formula & space group & method & remark & E$_{form}$ [eV atom⁻¹] & observed \\
\hline
tetragonal Zr$_{2}$Co & I4/mcm & r2SCAN meta-GGA & - & -0.17 & formation enthalpy = -79.19 kJ/mol (298 K, direct synthesis calorimetry) \\
monoclinic CsBi$_{4}$Te$_{6}$ & C2/m & MS2 & - & -0.37 & - \\
FeB-type HfSi & - & r²SCAN+rVV10 & - & -0.88 & formation enthalpy = -142 kJ/mol, or -0.737 eV/atom (298 K) \\
tetragonal Mn$_{3}$Ta$_{2}$O$_{8}$ & I4$_{1}$/a & revPBE+D3 & D3 may have made this false & -2.18 & - \\